Simulation summary

Formula, Symmetry, System, Functional, Mean atomic volume [A^3/atom], measured
Cd7S3Se2Te2, Imm2, -, SevenNet-l3i5 (machine-learned potential), 29.8, -
B2 cobalt monosilicide, -, P = 1.5 GPa, MACE-MPA-0 (machine-learned potential), 10.3, -
copper, Fm-3m, -, DFT-PBE, 11.9, "volume 11.79 Å³/atom (293 K, diffraction)"
Ca2SnPBr3, P4/mmm, uniaxially strained by +1.5% along [100], r2SCAN+rVV10, 29.4, -